Calculated properties

When Ca3Ag3PAs2 [P-6] (-1.2% biaxial strain in the (0001) plane) is calculated with MACE-MPA-0 (machine-learned potential), the volume per atom is 21.1 A^3/atom.

We ran PET-MAD-S 1.6 (machine-learned potential) on Ge6 Si1 Sn1 [P3m1] (+3% uniaxial strain along [0001]) and found that its volume per atom is 24.5 A^3/atom.

In experiments on Ga4GeO8 (C2/m) at ambient pressure, the volume is 10.84 Å³/atom (diffraction). When alpha-Ga₄GeO₈ (at 3 GPa) is calculated with PET-MAD-S 1.6 (machine-learned potential), the volume per atom is 10.7 A^3/atom.

Measurements on Nb (Im-3m) find a volume of 18.56 Å³/atom (diffraction). We ran EAM (force field) on omega-phase columbium and found that its volume per atom is 18.5 A^3/atom.

When Hg3 Mg1 O4 [P3m1] is calculated with MACE-MPA-0 (machine-learned potential), the volume per atom is 16.8 A^3/atom.

In experiments on WS2 (P63/mmc) at ambient pressure, the volume is 17.68 Å³/atom (diffraction). We ran GFN1-xTB (tight binding) on 2H-tungsten(IV) sulfide (at 0.5 GPa) and found that its volume per atom is 16.9 A^3/atom.

We ran DFT (PBEsol) on In2AlAs3 [I-4m2] (-2% uniaxial strain along [110]) and found that its volume per atom is 26.2 A^3/atom.

When Ru3Ir2Co [C2/m] (-0.5% biaxial strain in the (100) plane) is calculated with DFT (PBEsol), the volume per atom is 13.0 A^3/atom.

When Al1 B1 N2 [P3m1] (-1.5% biaxial strain in the (0001) plane) is calculated with DFT (PBEsol), the volume per atom is 8.0 A^3/atom.

We ran DFT (r2SCAN) on C1 Hf1 N2 Ti2 [P-3m1] and found that its volume per atom is 10.5 A^3/atom.

As measured, unstrained CuI (F-43m) has a volume of 29.08 Å³/atom (diffraction). We ran PBE+D3(BJ) on copper monoiodide [P3m1] (+1% biaxial strain in the (0001) plane) and found that its volume per atom is 26.1 A^3/atom.

We ran DFT (PBE) on Cr2 Se1 Te1 [P3m1] (remark: not the ground state) and found that its volume per atom is 19.9 A^3/atom.

We ran MACE-MPA-0 (machine-learned potential) on austenitic Ni₂MnGa and found that its volume per atom is 12.3 A^3/atom.

When Al2 Ga1 In1 Sb4 [P1] (Cm order with 54% unlike pairs) is calculated with DFT (PBEsol), the volume per atom is 30.4 A^3/atom.

When rock-salt SrTe [Fm-3m] is calculated with DFT (r2SCAN), the volume per atom is 37.7 A^3/atom.

When Nb2 S1 Se1 [P-6m2] is calculated with PET-OMat-S (machine-learned potential), the volume per atom is 16.8 A^3/atom.

When Br2 Cl1 Cs1 Pb1 [P4/mmm] (-2% biaxial strain in the (110) plane) is calculated with PET-MAD-S 1.6 (machine-learned potential), the volume per atom is 39.2 A^3/atom.

We ran DFT (PBE) on Na3As-type Rb3As [P63/mmc] (-1% biaxial strain in the (0001) plane) and found that its volume per atom is 44.2 A^3/atom.

Measurements on Zn (P63/mmc) find a volume of 15.21 Å³/atom (diffraction). When hcp zinc metal [P6₃/mmc] is calculated with DFT (PBEsol), the volume per atom is 14.1 A^3/atom.

In experiments on GaAs (F-43m), the volume is 22.59 Å³/atom (diffraction). When ZB gallium monoarsenide is calculated with PBEsol+D3(BJ), the volume per atom is 22.0 A^3/atom.

When Ba1 Hf2 O6 Sr1 [Fm-3m] is calculated with DFT (PBEsol), the volume per atom is 14.0 A^3/atom.

We ran MACE-MPA-0 (machine-learned potential) on Ge3 O8 Zr1 [P2/m] and found that its volume per atom is 10.6 A^3/atom.

In experiments on Si3N4 (P63/m), the volume is 10.39 Å³/atom (150 K, diffraction). We ran PBE+D3(BJ) on β-Si3N4 [P63/m] (started as P63/m) and found that its volume per atom is 10.4 A^3/atom.

We ran r2SCAN+rVV10 on Al1 As1 In2 Sb2 [P3m1] (+3% biaxial strain in the (0001) plane) and found that its volume per atom is 32.0 A^3/atom.